Calculations on cubic KYHf2O6 [Fm-3m] (in the KLaHf2O6 lattice) with r2SCAN yield a conduction-band effective mass of 0.57 mₑ.

With PBE, we obtain for Sc4CdAs4S [R3m] a conduction-band effective mass of 3.81 mₑ.

Calculations on monoclinic ordered Ta0.6Nb0.4C [Cm] with PBE yield a DOS within ~0.2 eV of EF of 0.811 states/eV per atom.

Calculations on hexagonal ScGaO3 [P63/mmc] with HSE06 yield a theoretical lowest direct band-gap energy E_dir of 4.805 eV.

When CuScO2 (R-3m) is measured, the optical gap is 3.88 eV (3-layer polytype, powder, UV-vis absorption spectra). Calculations on delafossite CuScO2 [R-3m] with HSE03+SOC yield a theoretical lowest direct band-gap energy E_dir of 3.412 eV.

With SCAN, we obtain for orthorhombic NaCoO2 [Pmmn] a maximum spin magnetic moment on a single atom of 1.842 Bohr magnetons.

Calculations on tetragonal ZrWSe8 [P422] with PBE yield a theoretical VBM–CBM gap of 0.00 eV.

With PBE, we obtain for trigonal RuNbN2 [P3m1] (P = 3 GPa) a volume strain εV of -1.335 %.

Calculations on tetragonal VNbCN [P4/mmm] with PBE yield a DOS within ~0.2 eV of EF of 0.580 states/eV per atom and a mean Fermi velocity ⟨vF⟩ of 5.080 10⁵ m/s.

Calculations on monoclinic Cs3NaFe2F8 [C2] with PBE+U yield a maximum spin magnetic moment on a single atom of 3.760 Bohr magnetons.

Calculations on hexagonal ordered Ta0.4Nb0.6N [P-6m2] with LDA (remark: doubtful: it includes the strain energy of another functional's geometry) yield an E_form of -1.79 eV per atom.

With PBE, we obtain for Ni5AgIn6 [Pmmm] (+3% shear strain between [100] and [010]) a DOS within ~0.4 eV of EF of 0.529 states/eV per atom, a strain energy Es of 1.688 meV atom⁻¹ and a shearing stress (τ) of 1.051 GPa.